DFT results

- MgHg2Te3 (Cmc21): OFR2 calculated direct gap Eg,dir 0.474 eV
- 1T-VTe2 (P-3m1), spins alternating (10-11) planes: rev-vdW-DF2 D_calc 6.849 g/cm^3, mean nearest-neighbour distance 2.691 angstrom
- Ni3Li (I4/mmm): DFT-LDA magnetic moment per atom 0.33 μB/atom
- GaAl3P2Sb2 (Cm), +2% biaxial strain in the (001) plane: DFT (r2SCAN) E_strain 7.779 meV atom⁻¹, average of the two in-plane principal stresses (tension taken as positive) 2.478 GPa
- X2-Y2SiO5, -1% biaxial strain in the (001) plane: DFT (PBEsol) E_strain 2.046 meV atom⁻¹, average of the two in-plane principal stresses (tension taken as positive) -2.206 GPa
- WRuCu (I4mm), -1% biaxial strain in the (110) plane: vdW-DF-C09 density of states N(E) averaged over approximately EF ± 0.2 eV 0.941 states/eV per atom, average electron speed at the Fermi level 2.222 10⁵ m/s
- FeCo3Si2 (C2/m), C2/m order with 47% unlike pairs: DFT (PBEsol) magnetic moment per atom 0.70 μB/atom
- H-type La2Si2O7, -0.75% uniaxial strain along [010]: DFT (r2SCAN) average volume per atom 13.2 A^3/atom [experiment: unstrained La2Si2O7 (P-1): volume = 13.17 Å³/atom (diffraction)]
- Nb4SnC3 (P63/mmc): PET-OMAD-S (machine-learned potential) average volume per atom 13.3 A^3/atom
- Hf2Co3Si (P63/mmc): DFT (PBEsol) density of states N(E) averaged over approximately EF ± 0.4 eV 0.834 states/eV per atom, G_Hill 99.83 GPa, polycrystalline Young's modulus (Hill) 258.6 GPa, elastic stiffness constant C11 391.5 GPa, elastic stiffness constant C12 103.4 GPa, elastic stiffness constant C13 131.4 GPa
- LiSc2RuO6 (C2/m): SevenNet-l3i5 (machine-learned potential) B0 68 GPa
- HfTeHI (R3m), +4.5% shear strain between [1-100] and [0001]: r2SCAN+D3(BJ) harmonic mean of the directional hole effective masses 0.592 m₀, E_strain 1.645 meV atom⁻¹, tangential stress 0.549 GPa